First-principles data

V in Im-3m, -0.5% biaxial strain in the (001) plane by PBEsol → DOS near EF (about ±0.2 eV) 1.699 states/eV per atom, mean Fermi speed 4.112 10⁵ m/s, polarization-averaged intraband plasma energy 8.457 eV, in-plane Drude plasma frequency 8.476 eV, c-axis unscreened plasma energy 8.420 eV, product of resistivity and electron mean free path, averaged over directions 3.358 10⁻¹⁶ Ω m² [measured: unstrained V (Im-3m): plasma energy = 4.92 eV (from infrared Drude fit, optical), plasma energy = 5.16 eV (Drude fit by eye to infrared optical constants), plasma energy = 5.29 eV (from infrared Drude fit, optical)]
intermetallic TiAgAl2 in P3m1 by PBEsol → DOS near EF (about ±0.2 eV) 0.914 states/eV per atom, mean Fermi speed 2.382 10⁵ m/s, polarization-averaged intraband plasma energy 3.728 eV, in-plane Drude plasma frequency 3.874 eV, c-axis unscreened plasma energy 3.417 eV, product of resistivity and electron mean free path, averaged over directions 11.34 10⁻¹⁶ Ω m²
O1-LiTiS2 by r2SCAN → DOS near EF (about ±0.2 eV) 0.535 states/eV per atom, mean Fermi speed 3.578 10⁵ m/s
NiRu in R-3m, on the lattice of NiCu by r2SCAN → DOS near EF (about ±0.2 eV) 1.006 states/eV per atom, mean Fermi speed 4.520 10⁵ m/s, maximum atom-resolved spin moment 0.000 μ_B, polarization-averaged intraband plasma energy 8.553 eV, in-plane Drude plasma frequency 9.064 eV, c-axis unscreened plasma energy 7.427 eV
tungsten molybdenum carbide (WMoC) in I-4m2 by PBEsol → DOS near EF (about ±0.2 eV) 0.411 states/eV per atom, isotropic shear modulus μ (Hill approximation) 192.0 GPa, VRH-averaged elastic modulus E 479.6 GPa, elastic stiffness c11 715.0 GPa, elastic stiffness c12 112.3 GPa, elastic stiffness c13 173.9 GPa
β-LiAl in Fd-3m, +1.5% strain applied along the [111] axis by PBE → DOS near EF (about ±0.2 eV) 0.177 states/eV per atom, mean Fermi speed 5.550 10⁵ m/s
scandium gold germanide (ScAuGe) in P6_3mc by optB86b-vdW (remark: doubtful) → DOS near EF (about ±0.2 eV) 0.175 states/eV per atom
fcc Cu, external pressure of 1.5 GPa by SCAN → DOS near EF (about ±0.2 eV) 0.284 states/eV per atom, mean Fermi speed 11.45 10⁵ m/s
hexagonal close-packed Mg by PBEsol → DOS near EF (about ±0.2 eV) 0.428 states/eV per atom, polarization-averaged intraband plasma energy 7.734 eV, in-plane Drude plasma frequency 7.564 eV, c-axis unscreened plasma energy 8.064 eV, product of resistivity and electron mean free path, averaged over directions 9.491 10⁻¹⁶ Ω m², product of resistivity and electron mean free path in the ab plane 9.757 10⁻¹⁶ Ω m²
hcp Li in P6_3/mmc, -1.5% strain applied along the [0001] axis by PBE → DOS near EF (about ±0.2 eV) 0.486 states/eV per atom, mean Fermi speed 7.683 10⁵ m/s, polarization-averaged intraband plasma energy 6.580 eV, in-plane Drude plasma frequency 6.531 eV, c-axis unscreened plasma energy 6.678 eV, product of resistivity and electron mean free path, averaged over directions 9.545 10⁻¹⁶ Ω m² [measured: unstrained Li (Im-3m): plasma energy = 6.4 eV (Drude fit to optical data), plasma energy = 6.4 eV (by fitting optical data)]
hcp Cd in P63/mmc, -0.75% biaxial strain in the (10-10) plane by PBEsol (remark: doubtful) → DOS near EF (about ±0.2 eV) 0.220 states/eV per atom, E_strain 0.927 meV/atom
In2PSb in P3m1 by PBE → DOS near EF (about ±0.2 eV) 0.065 states/eV per atom
intermetallic NaIn in Fd-3m by LDA → DOS near EF (about ±0.2 eV) 0.215 states/eV per atom, mean Fermi speed 7.556 10⁵ m/s
intermetallic SrIn4 in I4/mmm by r2SCAN → DOS near EF (about ±0.2 eV) 0.228 states/eV per atom
fcc Ca in Fm-3m, external pressure of 1.5 GPa by PBEsol (remark: doubtful: the average over energy may be far from the value at the Fermi level itself, and can even change the other way) → DOS near EF (about ±0.2 eV) 1.224 states/eV per atom
WNbCSi in Pmm2, with the lattice vectors of WMoCSi by r2SCAN → DOS near EF (about ±0.2 eV) 0.536 states/eV per atom, mean Fermi speed 3.655 10⁵ m/s, polarization-averaged intraband plasma energy 4.585 eV, product of resistivity and electron mean free path, averaged over directions 10.99 10⁻¹⁶ Ω m²